DFT results

compound	symmetry	theory	result	measured
LiSrSb	P63/mmc	r²SCAN+rVV10	enthalpy of formation -1.13 eV/atom	-
bismuth nickel tantalum oxide Bi₃Ni₂TaO₉	P2₁2₁2₁	r²SCAN+U	D_calc 9.34 g cm⁻³; energy above the lowest-energy combination of other phases 50 meV per atom	-
MgBeH₃F₇	P3	r²SCAN+rVV10	calculated isolated monolayer bandgap 8.31 eV	-
perovskite KZnF3	Pm-3m	r²SCAN	atomic volume 13.2 Å3/atom	volume = 13.29 Å³/atom (diffraction)
thorium copper germanide ThCu₂Ge₂	I4/mmm	r²SCAN	calculated energy band gap 0.00 eV	-
Ti-Nb-Bi compound Ti₂NbBi	P4/mmm	r²SCAN	magnetic moment 0.00 Bohr magnetons per atom	-
calcium chromium fluoride CaCrF₅	C2/c	GGA-PBE	enthalpy of formation -3.21 eV/atom	-
actinium copper oxide AcCuO₂	R-3m	r²SCAN+rVV10	atomic volume 19.6 Å3/atom	-
platinum bismuth antimonide PtBiSb	P2₁3	r²SCAN+rVV10	magnetic moment 0.00 Bohr magnetons per atom	-
hexagonal Ge₂Sb₂Te₅	P-3m1	r²SCAN+rVV10	enthalpy of formation -0.07 eV/atom	formation enthalpy = -0.1107 eV/atom (layered tetradymite-like, 298 K, silver-saturated, extrapolated from 455-505 K, EMF of galvanic cells)
BaAg(CN)₃	P4/nmm	r²SCAN	magnetic moment 0.00 Bohr magnetons per atom	-
Ba-Ir-Cd compound Ba₄Ir₅Cd	Pmmm	r²SCAN	magnetic moment 0.06 Bohr magnetons per atom	-